* Cs1 Lu7 S11 [Cmce], structure relaxed with r2SCAN+rVV10: LC-ωPBE calculated band gap 7.6 eV
* LiYF4 [I41/a]: BLYP calculated band gap 7.9 eV [observed: band gap = 10.0 eV (scheelite)]
* pyrite-type MnTe2 [Pa-3]: HSE06+D3 (remark: D3 may have made this false) calculated band gap 0.4 eV
* Al4 Ba1 Se7 [Pc], structure relaxed with r2SCAN+rVV10: DD-RSH-CAM with spin-orbit coupling calculated band gap 3.9 eV
* B₄C (boron carbide) [Cm], geometry optimized with r2SCAN: HSE06 with spin-orbit coupling calculated band gap 3.8 eV [observed: B4C (R-3m): band gap = 2.09 eV (boron carbide, exact stoichiometry not stated; later revised value)]
* crocoite (lead chromate), geometry optimized with r2SCAN: HISS calculated band gap 3.2 eV [observed: band gap = 2.3 eV]
* Os₂Si₃ (osmium sesquisilicide) [Pbcn]: HSE06 calculated band gap 1.5 eV [observed: band gap = 2.3 eV (orthorhombic)]
* orthorhombic Ag2SO4 [Fddd]: r2SCAN calculated band gap 1.6 eV [observed: band gap = 3.86 eV (orthorhombic, powder, 300 K, UV-vis-NIR diffuse reflectance)]
* Fe₂GeO₄ (iron orthogermanate) [Fd-3m]: PBEsol calculated band gap 0.0 eV [observed: optical gap = 2.3 eV (spinel, single crystal, approximate, optical absorption edge)]
* wurtzite CdS [P63mc], on the r2SCAN+rVV10 structure: DD-r²SCANH with spin-orbit coupling calculated band gap 2.7 eV [observed: band gap = 2.41 eV]
* monazite lanthanum orthophosphate, geometry optimized with r2SCAN: G0W0 from PBE calculated band gap 8.8 eV [observed: band gap = 8.7 eV]
* SrBi2O6 [P-31m], on the r2SCAN structure: PBE0 calculated band gap 3.5 eV [observed: optical gap = 2.0 eV (diffuse reflectance)]
* tetragonal strontium molybdate, geometry optimized with r2SCAN: QSGW calculated band gap 7.3 eV
* H1 I3 O9 Sr1 [P2₁/c], geometry optimized with r2SCAN: LC-ωPBE calculated band gap 9.8 eV
* catangasite (Ca₃Ga₃TaSi₂O₁₄): HSE06+D3 calculated band gap 6.0 eV
* Na2Te [Fm-3m]: HSEsol calculated band gap 2.8 eV
* BaGd2CuO5 [Pnma]: HSE06+D3 calculated band gap 3.7 eV
* rock-salt NaCl: PBE0 calculated band gap 7.2 eV [observed: band gap = 8.6 eV (NaCl structure)]
* zircon-type yttrium arsenate [I4₁/amd], geometry optimized with r2SCAN: QSGW with the vertex calculated band gap 7.9 eV
* Cs1 Ho1 Te3 Zn1 [Cmcm]: r²SCAN+D3 (remark: 4f levels left out) calculated band gap 1.7 eV [observed: band gap = 2.12 eV (orthorhombic, approximate)]
* zircon-type yttrium orthovanadate, geometry optimized with r2SCAN: PBEsol-1/2 calculated band gap 4.2 eV [observed: band gap = 3.5 eV (host of activated phosphor)]
* phenacite-type germanium(IV) nitride: B3LYP calculated band gap 3.8 eV
* melilite-type Sr₂CdGe₂OS₆: r²SCANh calculated band gap 3.6 eV [observed: band gap = 3.62 eV (tetragonal)]
* cubic potassium cobalt trifluoride: r²SCAN+D3 calculated band gap 1.8 eV
* La1 Ni1 O2 [P4/mmm]: HSEsol calculated band gap 0.0 eV
* tetragonal barium molybdate: RPBE calculated band gap 4.0 eV [observed: optical gap = 4.43 eV (at an unstated temperature, by optical absorption, on a single crystal)]
* Bi₂Mo₃O₁₂ (dibismuth trimolybdenum dodecaoxide) [P2₁/c], geometry optimized with r2SCAN: G0W0 from r²SCAN, plus r²SCAN's shift by spin-orbit coupling calculated band gap 4.0 eV [observed: band gap = 2.88 eV]
* perovskite YTiO3 [Pnma]: HSE06+D3 calculated band gap 2.0 eV [observed: band gap = 1.0 eV (orthorhombic perovskite, Mott gap)]
* Ba4B11O20F [Cmc21], on the r2SCAN structure: CAM-B3LYP calculated band gap 9.8 eV
* B1 potassium iodide, structure relaxed with r2SCAN+rVV10: DD-r²SCANH with spin-orbit coupling calculated band gap 6.3 eV [observed: band gap = 6.3 eV (rocksalt, 80 K, direct, Γ15(3/2)-Γ1 interband threshold, optical absorption)]
* Cs2AgF4 [Cmce], on the r2SCAN structure: PBEsol with its own U and V calculated band gap 2.4 eV [observed: Cs2AgF4 (phase not stated): optical gap = 2.2 eV (optical absorption)]
* Br1 Cs1 I2 Pb1 [Pnma]: HSEsol calculated band gap 2.2 eV